Calculated properties

- BaLa2O2 in I4/mmm, on the lattice of BaY2O2: DFT (r2SCAN) mean distance to the nearest neighbour 2.663 Å, mean distance from the La site to its 4 nearest neighbours 2.334 Å
- Cd2Al in Cmmm, no. 65: DFT (PBEsol) density of states within about 0.2 eV of the Fermi level 0.326 states/eV per atom
- In2Al3As3P2 in Imm2, no. 44: hybrid DFT (HSE06) calculated smallest direct gap 1.912 eV
- K2NaYI6 in R3, no. 146: DFT (r2SCAN) hole mass (harmonic mean over directions) 0.905 m_e
- Ga3B2Sb5 in R3m, no. 160: DFT (PBEsol) volume 24.0 Å³ per atom
- zircon-type LuVO4 in I41/amd, no. 141, +2.4% uniaxial strain along [001]: PET-MAD-S 1.6 (machine-learned potential) volume 12.9 Å³ per atom [measured: unstrained LuVO4 (I41/amd): volume = 12.80 Å³/atom (298 K, diffraction)]
- BeZnSe2 in P-4m2: RPA@r2SCAN formation energy -0.94 eV per atom
- Zr2TaSn in Cmcm: AM05 density of states within about 0.2 eV of the Fermi level 0.848 states/eV per atom
- Be5STe4 in R3m, no. 160, +2% biaxial strain in the (10-10) plane: hybrid DFT (HSE06) lattice constant c 48.39 Å, density 4.580 g/cm³, mean distance to the nearest neighbour 2.336 Å, shortest distance from Te to its first shell of neighbours 2.406 Å, longest distance from Te to its first shell of neighbours 2.476 Å, strain normal to the (10-10) plane -0.981 %
- LaPtSi2 in R-3m, no. 166: DFT (PBEsol) resistivity times mean free path, ρλ (mean over directions) 16.64 10⁻¹⁶ Ω m², resistivity times mean free path, ρλ (in the basal plane) 16.65 10⁻¹⁶ Ω m², resistivity times mean free path, ρλ (along c) 16.61 10⁻¹⁶ Ω m², Poisson's ratio (Hill average) 0.291, longitudinal speed of sound in a polycrystal 4.909 km/s, transverse speed of sound in a polycrystal 2.664 km/s
- TaNbO2Br4I2 in Cm, +1.6% uniaxial strain along [001], other dimensions held: rVV10 lowest optical phonon at the zone centre (negative if imaginary) -89.72 cm⁻¹
- Nb3V2Cr in Cmmm, no. 65: hybrid DFT (HSE06) lowest optical phonon at the zone centre (negative if imaginary) 115.4 cm⁻¹
- RuPt in P4/nmm, no. 129: MS1 volume 14.1 Å³ per atom
- CoPdNi4 in P3m1, no. 156, +1.2% uniaxial strain along [11-20]: PET-OMat-S (machine-learned potential) volume 11.7 Å³ per atom
- Cd2AlBiO6 in R3, no. 146: AM05 mean electron effective mass 0.16 electron masses
- ZnCdAl2Br8 in P1, no. 1, on the lattice of ZnCdAl2Cl8: r2SCAN+D3(BJ) lowest optical phonon at the zone centre (negative if imaginary) 34.29 cm⁻¹